stannite Cu2HgGeS4 (I-42m)
functional: PET-OMat-S (machine-learned potential)
mean atomic volume: 20.4 Å3/atom
measured: volume = 19.84 Å³/atom (diffraction)

Sc5BN6 (P3m1)
functional: r2SCAN
mean atomic volume: 13.2 Å3/atom

W4Se7Te (Pm)
functional: r2SCAN+D3(BJ)
mean atomic volume: 21.2 Å3/atom

Hf6WGa2 (P-62m)
functional: PET-OMat-S (machine-learned potential)
mean atomic volume: 20.4 Å3/atom

In3AlSbAs3 (P3m1)
functional: CHGNet 0.3.0 (machine-learned potential)
mean atomic volume: 29.2 Å3/atom

wurtzite boron monophosphide
functional: PET-OMat-S (machine-learned potential)
mean atomic volume: 11.8 Å3/atom
measured: BP (F-43m): volume = 11.68 Å³/atom (diffraction)

TiW (P3m1)
functional: PBEsol
mean atomic volume: 16.2 Å3/atom

ScBi2FeO6 (R3), under biaxial strain of +0.5% in the (0001) plane
functional: PET-OMat-S (machine-learned potential)
mean atomic volume: 13.6 Å3/atom